First-principles data

GeSSe, sheet, on the lattice of HfSSe | DFT (PBEsol) | theoretical bandgap energy 0.35 eV
tetragonal P$_{3}$TaZr$_{2}$ [No. 139] | DFT (PBEsol) | theoretical bandgap energy 0.00 eV
trigonal BGa$_{2}$InN$_{4}$ [No. 156], external pressure of 8 GPa | PBE0@PBE | theoretical bandgap energy 2.85 eV
monoclinic Co$_{5}$NiRu [No. 8], +2.4% uniaxial strain parallel to [010] | DFT (PBEsol) | theoretical bandgap energy 0.00 eV
Hf3ZrO8 [Amm2] | PBE0@PBE | theoretical bandgap energy 7.15 eV
tetragonal Br$_{4}$Cd$_{3}$F$_{2}$ [No. 139], (001) plane strained biaxially by +2.4%, remaining dimensions unchanged | HSE06@PBE | theoretical bandgap energy 2.81 eV
monoclinic Cl$_{4}$CuIn [No. 10] | HSEsol | theoretical bandgap energy 2.04 eV
wurtzite boron monophosphide | HSE03 | theoretical bandgap energy 1.57 eV; vs experimental value: BP (zinc blende, F-43m): band gap = 2.0 eV
tetragonal O$_{6}$SnSr$_{2}$Ta [No. 123] | DFT (r2SCAN) | theoretical bandgap energy 0.00 eV
KLaCrO3 [C2] | BLYP | theoretical bandgap energy 0.17 eV
CdSb [Pbca], +1.5% biaxial strain in the (001) plane | PBE+D3 (remark: doubtful: so small a gap may close between the k-points) | theoretical bandgap energy 0.09 eV; vs experimental value: unstrained CdSb (Pbca): band gap = 0.45 eV (300 K, quoted from Ermanis and Miller)
monoclinic Ge$_{3}$Hf$_{3}$N$_{8}$ [No. 6] | DFT (PBEsol) | theoretical bandgap energy 1.29 eV
tetragonal O$_{2}$SnZn [No. 99] | rVV10 | theoretical bandgap energy 1.43 eV
tetragonal SSeZn$_{2}$ [No. 115] | DFT (PBE) | theoretical bandgap energy 1.67 eV
orthorhombic NbO$_{5}$Ta [No. 63], external pressure of 4 GPa | HSE06@PBE | theoretical bandgap energy 3.45 eV
delta-niobium(III) nitride, external pressure of 4.5 GPa | DFT (PBE) | theoretical bandgap energy 0.00 eV; vs experimental value: NbN (δ, cubic, Fm-3m) at ambient pressure: band gap = 0 eV (a metal, no gap)
monoclinic Ga$_{4}$S$_{2}$SeTe [No. 6] | HSE06@PBE | theoretical bandgap energy 1.96 eV
trigonal cobaltous bromide (CoBr$_{2}$) [No. 164], without spin polarization | rev-vdW-DF2 | theoretical bandgap energy 0.00 eV; vs experimental value: CoBr2 (P-3m1): band gap = 3.0 eV (film, 1 layer, scanning tunnelling spectroscopy)
wurtzite InN [P63mc] | DFT (r2SCAN) (remark: doubtful: the gap is so narrow that the bands may be crossed or inverted) | theoretical bandgap energy 0.08 eV; vs experimental value: band gap = 0.69 eV (wurtzite, 0 K)
rhombohedral CsO$_{6}$Te$_{2}$ [No. 166] | DFT (PBE) (remark: doubtful) | theoretical bandgap energy 0.39 eV; vs experimental value: band gap = 1.36 eV (powder, diffuse reflectance)
Sr2GaSbO6 [Fm-3m] | DFT (r2SCAN) | theoretical bandgap energy 1.81 eV; vs experimental value: Sr2GaSbO6 (B-site ordered tetragonal double perovskite, I4/m): band gap = 3.83 eV (powder, 300 K, diffuse reflectance)
orthorhombic Cs$_{2}$S$_{2}$Zn [No. 72], (001) in-plane biaxial strain of +4.5% | HSE06@PBE | theoretical bandgap energy 3.75 eV
rhombohedral aluminum(III) oxide (Al$_{2}$O$_{3}$) [No. 160] | revPBE | theoretical bandgap energy 4.13 eV; vs experimental value: Al2O3 (phase not stated): band gap = 9.0 eV (bulk)
monoclinic Ge$_{7}$Se$_{8}$Sn [No. 8], (001) in-plane biaxial strain of +2.4% | DFT (LDA) | theoretical bandgap energy 0.66 eV